Al2GaN3 (No. 156), -3% [0001] uniaxial strain, lateral dimensions fixed; HSE06+BSE; refractive index n at 589 nm with electron-hole interaction 2.273; vs experiment: Al2GaN3 (alloy, P63mc): refractive index = 2.211 (film, along c, prism coupling at 632.8 nm)
CoNi2In3 (P4/mmm); LAK; density of states within about 0.2 eV of the Fermi energy 0.387 states/eV per atom; spin polarization near the Fermi level -19.81 %; maximum site-projected spin moment 1.463 Bohr magnetons
B19 IrMo (No. 51); vdW-DF2; density of states within about 0.2 eV of the Fermi energy 0.793 states/eV per atom; average band velocity magnitude at EF 5.112 10⁵ m/s
CaCu2Te2 (No. 164); BEEF-vdW (remark: without LO-TO splitting); highest phonon wavenumber at q = 0 (without LO–TO splitting) 173 cm^-1
KS2Y (No. 166); HSE06 hybrid DFT (remark: without LO-TO splitting); highest phonon wavenumber at q = 0 (without LO–TO splitting) 273 cm^-1
AsNiPd (No. 189); DFT (PBEsol); lowest zone-center optical phonon frequency (negative if imaginary) 82.74 cm^-1
Hf3MoSe5Te3 (P3m1); DFT-LDA; density of states within about 0.4 eV of the Fermi energy 0.399 states/eV per atom
AgBZn2 (No. 160); HSE06 hybrid DFT (remark: doubtful: the k-mesh, or the interpolation on it, may be too coarse); density of states within about 0.2 eV of the Fermi energy 0.277 states/eV per atom; average band velocity magnitude at EF 8.221 10⁵ m/s
ordered Mg0.5Hg0.5Te0.75Se0.25 (No. 42); HSE06 hybrid DFT; average distance from Se to its 4 nearest neighbors 2.655 Å
Fe2La2RuSi6Y (No. 12); r2SCAN meta-GGA; formation energy -0.60 eV per atom
ordered Sc0.5Al0.25Ga0.25N (No. 12), (001) biaxial strain, ε = +1.2%; r2SCAN+D3(BJ)-ATM+SOC; calculated minimum direct energy gap 1.956 eV
InN8Sc6Y (No. 65); SCAN0; calculated minimum direct energy gap 2.427 eV